First-principles data

Na3SbS4 (I-42m) | HSE06 hybrid DFT | heat of formation: -0.85 eV per atom
NaTlO2 (R-3m) | DFT (PBE) | heat of formation: -1.04 eV per atom
LiScCu2Sb2 (P-3m1) | r2SCAN meta-GGA | heat of formation: -0.51 eV per atom
KAlO2 (Pna2_1) | r2SCAN meta-GGA | crystal density: 2.80 g/cm^3 | E_coh: 5.34 eV per atom
SrB8O7N4 (C2) | r2SCAN meta-GGA | crystal density: 2.69 g/cm^3 | E_compound − E_competing phases: 65 meV atom⁻¹ | E_coh: 6.70 eV per atom
Tl2TiBr6 (P2_1/c) | HSE06 hybrid DFT | calculated direct gap Eg^dir: 2.37 eV
Tl3Fe2Br2Cl7 (Cm) | r2SCAN+U+rVV10 | crystal density: 5.20 g/cm^3
UPd2Si2 (I4/mmm) | DFT (PBE) | heat of formation: -0.63 eV per atom
CaMg3GeN4 (Cm) | r2SCAN meta-GGA | crystal density: 3.49 g/cm^3 | E_compound − E_competing phases: 48 meV atom⁻¹ | E_coh: 4.22 eV per atom
K3Fe2(PO4)3 (C2/c) | r2SCAN+U | calculated direct gap Eg^dir: 2.64 eV
LiAgF4 (P2_1/c) | r2SCAN meta-GGA | heat of formation: -1.88 eV per atom
Ag7ZrF15 (Cm) | r2SCAN meta-GGA | heat of formation: -1.88 eV per atom
Fe3O4 (I4_1/amd), gap: HSE06, wavelength: 589, thickness: 500 | r2SCAN+U | calculated Kane energy parameter of the lowest vertical band-to-band transition: 0.05 eV
MnVF6 (P42nm) | r2SCAN+U | degree of spin polarisation of a current flowing in the best direction: 0.0 % | maximum altermagnetic spin splitting: 0.00 eV | average altermagnetic spin splitting: 0.000 eV | energy of the lowest non-altermagnetic order relative to the lowest altermagnetic order: -3.7 meV per magnetic atom
LiVBeH5 (C2/c) | r2SCAN meta-GGA | crystal density: 1.85 g/cm^3 | E_compound − E_competing phases: 36 meV atom⁻¹ | E_coh: 2.96 eV per atom
FrMnF3 (R-3m) | r2SCAN+U | magnetization M: 0.00 μB per atom
TlMn2OF7 (Imm2) | r2SCAN+U | heat of formation: -2.35 eV per atom
CsLuHfO4 (P-1) | HSE06 hybrid DFT | calculated energy gap: 5.23 eV
MgCr3HfN5 (P21/m) | r2SCAN meta-GGA | volume: 9.7 Å^3/atom
Tl2CoPdCl6 (P4/mmm) | r2SCAN+U+rVV10 | largest atom-resolved magnetic moment: 2.60 Bohr magnetons | saturation magnetisation μ_0M_s: 0.00 T | energy by which FM order is favored over the best competing order: -90 meV per magnetic atom
MgSb2O4 (I4/mmm) | r2SCAN+rVV10 | crystal density: 5.63 g/cm^3 | E_compound − E_competing phases: 119 meV atom⁻¹ | E_coh: 4.52 eV per atom [lab value: MgSb2O4 (P42/mbc): density 5.09 g/cm³]
RbSiON (Iba2) | r2SCAN meta-GGA | volume: 14.9 Å^3/atom
rock-salt SnTe (Fm-3m) | DFT (PBE) | volume: 32.9 Å^3/atom [lab value: volume 31.55 Å³/atom (diffraction)]
KCa3SiCl3 (Pm-3m) | HSEsol | magnetization M: 0.00 μB per atom